First-principles data

SevenNet-0 (machine-learned potential) run on La2Pd4Al3Si in P-4m2 finished: ΔEf = -0.9 eV per atom
optPBE-vdW run on NaScAg2Cl6 in R3 (remark: doubtful) finished: ΔEf = -1.6 eV per atom
hybrid DFT (HSE06) run on KBe4As2P in C2/m (remark: doubtful: the cell may not be fully relaxed) finished: calculated bandgap energy = 0.6 eV
r2SCAN+D3(BJ) run on C10H10Br4 in P21/c, at 4 GPa (remark: without LO-TO splitting) finished: highest Γ-point phonon frequency = 3216 cm^-1
DFT (PBEsol) run on Hg4Sn2S3Te3 in P3m1 finished: D(E) averaged from about 0.4 eV below to about 0.4 eV above EF = 0.287 states/eV per atom
DFT (r2SCAN) run on Co5NiCu in I4mm finished: D(E) averaged from about 0.2 eV below to about 0.2 eV above EF = 0.736 states/eV per atom, electron spin polarization in an energy window around EF = -65.94 %, highest spin magnetic moment among all atomic sites = 1.974 Bohr magnetons
DFT (r2SCAN) run on Cr6IrRh in Pm-3, -1% biaxial strain in the (001) plane finished: cell volume per atom = 12 Å3/atom
DFT (r2SCAN) run on Ge3SnSeTe3 in R3m finished: directionally averaged hole effective mass (harmonic mean) = 0.193 mₑ
PET-OMat-S (machine-learned potential) run on HoKSe2 in R-3m finished: K0 = 36 GPa
hybrid DFT (HSE06) run on LiSr2AgP2 in Amm2 (remark: doubtful: it includes the strain energy of another functional's geometry) finished: E − E(P-6m2 ordering) = -1.655 meV atom⁻¹
hybrid DFT (HSE06) run on beta-CuCNS in R3m, -1.6% uniaxial strain along [11-20] finished: calculated bandgap energy = 3.6 eV; vs expt.: unstrained CuCNS (beta, hexagonal (rhombohedral), R3m): band gap 3.6 eV (powder, UV-visible absorption)
DFT (LDA) run on Ir2PtAl3 in P4/mmm, on the lattice of Co2PtAl3 finished: D(E) averaged from about 0.2 eV below to about 0.2 eV above EF = 0.194 states/eV per atom
hybrid DFT (HSE06) run on Sc2Ga4AlInO12 in C2, +2% uniaxial strain along [100] finished: calculated bandgap energy = 4.5 eV
DFT (PBEsol) run on Fe13Ge3 in Pm-3m, -3% uniaxial strain along [111] finished: D(E) averaged from about 0.4 eV below to about 0.4 eV above EF = 0.979 states/eV per atom, electron spin polarization in an energy window around EF = 4.67 %, highest spin magnetic moment among all atomic sites = 2.447 Bohr magnetons, longitudinal stress in uniaxial tension (+) or compression (−) = -12.32 GPa
DFT (PBEsol) run on Bi2O3 in P31c, -3.6% biaxial strain in the (0001) plane finished: ΔE vs. the undeformed cell = 20.71 meV atom⁻¹, ⟨σ∥⟩ (tension positive) = -6.538 GPa
hybrid DFT (HSE06) run on Ti4MnSe8 in R-3m finished: magnetic moment per atom = 0.4 μB per atom